[GGA-PBEsol] HfSiC2 [P6_3mc, No. 186] (remark: doubtful): mean electronic dielectric constant ε_∞ = 12.93, directionally averaged long-wavelength refractive index = 3.596
[LDA] Ga4CuRu [Pmmm, No. 47], +1.5% biaxial strain in (001), no Poisson relaxation: D(E) averaged from about 0.2 eV below to about 0.2 eV above E_F = 0.366 states/eV per atom, total energy per atom referenced to zero strain = 4.967 meV per atom, average in-plane stress (σ_xx + σ_yy)/2 (tensile > 0) = 3.629 GPa
[r2SCAN+rVV10] Sn2Cu3Co3 [Pmm2, No. 25]: magnetization M = 0.54 μB per atom
[MACE-MPA-0 (machine-learned potential)] rutile tin dioxide, Pnnm before geometry optimization: heat of formation = -1.82 eV atom⁻¹; vs expt.: formation enthalpy -138.1 kcal/mol (291 K)
[PET-OMAD-S (machine-learned potential)] W2Mg [Fd-3m, No. 227]: Hill shear modulus = 84.59 GPa, Hill Young's modulus E_H = 219.0 GPa, stiffness matrix element C11 = 266.1 GPa, stiffness matrix element C12 = 132.9 GPa, stiffness matrix element C44 = 99.31 GPa, polycrystalline Poisson's ratio ν (Hill average) = 0.294
[GGA-PBEsol] MnP-type nickel monosilicide, +2.4% biaxial strain in (001), no Poisson relaxation: D(E) averaged from about 0.2 eV below to about 0.2 eV above E_F = 0.268 states/eV per atom, total energy per atom referenced to zero strain = 17.44 meV per atom, average in-plane stress (σ_xx + σ_yy)/2 (tensile > 0) = 9.424 GPa
[MS2] cobalt [I4/mmm, No. 139]: D(E) averaged from about 0.2 eV below to about 0.2 eV above E_F = 0.917 states/eV per atom, average band velocity magnitude at E_F = 4.810 10⁵ m/s, near-E_F spin polarization = -69.47 %, largest single-site spin moment (m_max) = 1.897 μB; vs expt.: Co (phase not stated): ordered moment 1.71 μB (for Co, net of 3d and 4s parts, neutron diffraction)
[GGA-PBEsol] breithauptite (NiSb) [P63/mmc]: V/N = 16.8 Å^3/atom; vs expt.: volume 17.22 Å³/atom (diffraction)
[MACE-MPA-0 (machine-learned potential)] NbZr3O8 [I4/mmm]: heat of formation = -3.20 eV atom⁻¹
[WC] VWHf2O8 [Cmmm, No. 65]: magnetization M = 0.25 μB per atom
[rSCAN] MgCdIn4O8 [F-43m]: effective mass of electrons = 0.22 m_0
[GGA-PBE] AlSc5N6 [C2/m, No. 12], -1% (001) biaxial strain: distance from N to its farthest first-shell neighbor = 2.296 Å, out-of-plane strain ε_⊥ for the (001) orientation = 0.449 %